First-principles data

| crystal | symmetry | system | functional | remark | result | expt. |
|---|---|---|---|---|---|---|
| Cu2SCl | P-4m2, tetragonal | - | r²SCAN | - | contrast of the reflectance between polarisations at 555 nm 11 points | - |
| Ni9O13 | C2/m, monoclinic | - | r²SCAN+U | - | density 5.53 g/cm³ | - |
| Si2(CN2)N2 | Cmc21, orthorhombic | - | HSE | - | calculated least direct gap 5.69 eV | - |
| ordered Ge0.5Si0.5 | R-3m, rhombohedral | - | r²SCAN | - | lattice thermal conductivity in its best direction at 300 K by the Boltzmann equation in r2SCAN 91.45 W/(m K); rise in the lattice thermal conductivity in r2SCAN at 300 K with one isotope of each element 17.5 % | - |
| LiGeS | P-3m1, trigonal | - | r²SCAN | - | volume 20.2 Å³ per atom | - |
| Cu2WO4 | I41/amd, tetragonal | - | r²SCAN | - | calculated band gap 2.12 eV | Cu2WO4 (P1): band gap 1.97 eV (powder, diffuse reflectance) |
| Zr2As3Se | P4mm, tetragonal | - | r²SCAN | - | net moment 0.00 μB per atom | - |
| Li3Nb7Pd2 | P4/mmm | spin-orbit: if heavy | linear response in r²SCAN | - | electron-phonon coupling λ 0.83 | - |
| BN | P63/mmc | - | HSE | - | calculated band gap 5.62 eV | band gap 6.4 eV (hexagonal, approximate) |
| Hf2TaPt6 | P4/mmm, tetragonal | - | r²SCAN | - | energy of formation -1.01 eV per atom | - |
| Sr2NbO4 | I4/mmm, tetragonal | - | GGA-PBEsol | - | bulk modulus 140 GPa | - |
| GaGe2SbTe6 | P312, trigonal | - | r²SCAN's bands fitted to HSE06's (with spin-orbit coupling) | - | band gap of the bands used, in HSE06 with spin-orbit coupling 0.29 eV | - |
| Pb4Sn2Ta2O13 (201) surface | C2221, orthorhombic | - | r²SCAN | may be polar | surface energy 1.17 J/m² | - |
| nickel(II) selenate | Cmcm, orthorhombic | - | r²SCAN+U | - | highest vibration at Γ, without the longitudinal shift 939 cm⁻¹; share of the strongest infrared line in the strength of all 29 %; strength of the strongest infrared line 815 km/mol per formula unit; strength per volume of all the infrared lines 40.47 km/mol per Å³; frequency of the strongest infrared line 746 cm⁻¹ | - |
| ordered Ge0.5Si0.5C (110) surface | P-4m2, tetragonal | - | r²SCAN | - | ionization potential 5.48 eV | - |
| NaAuSb2 | Pna21 | - | HSE | - | calculated least direct gap 0.46 eV; density 7.16 g/cm³; energy above competing phases 36 meV/atom | - |